Calculated properties

At the CAM-B3LYP level, CO<sub>2</sub> (space group P4<sub>2</sub>/mnm) shows a computed smallest direct gap of 11.81 eV. In the lab, unstrained CsGaSe3 (monoclinic, one-dimensional chains with diselenide units, P21/c) shows a band gap of 2.17 eV (powder, UV/vis diffuse reflectance). At the HSE06 level, CsGaSe3 (space group Cc) (+3% shear strain between [100] and [010]) shows a computed band gap of 2.84 eV. At the PBEsol level, V<sub>2</sub>WMo<sub>2</sub> (space group R-3m) shows a volume per atom of 14.4 Å3/atom. At the r2SCAN level, Sc5RhPd4 (space group P4/mmm) (+2% biaxial strain in the (100) plane) shows a volume per atom of 18.0 Å3/atom. At the PBEsol+DMFT level, MoRuFe2 (space group P4/mmm) (remark: not the ground state) shows a maximum long-time d-shell magnetic moment in the paramagnetic phase of 0.662 μ_B, a largest equal-time local magnetic moment of any d shell of 1.930 μ_B and a quasiparticle mass enhancement factor m*/m<sub>b</sub> of 1.725. In experiments on Ni2SiO4 (Pnma), the ordered moment is 2.03 μB (for Ni, 2 K, neutron powder diffraction). At the WC level, γ-Ni<sub>2</sub>SiO<sub>4</sub> shows a largest atomic spin magnetic moment of 1.593 μ_B. At the optB88-vdW level, TaPtS<sub>4</sub> (space group P2/m) (under 2 GPa) shows a density of states within about 0.2 eV of the Fermi energy of 0.566 states/eV per atom. According to PBEsol, Ni<sub>4</sub>Cu<sub>5</sub>Al<sub>3</sub> (space group P3m1) has a formation enthalpy of -0.29 eV/atom.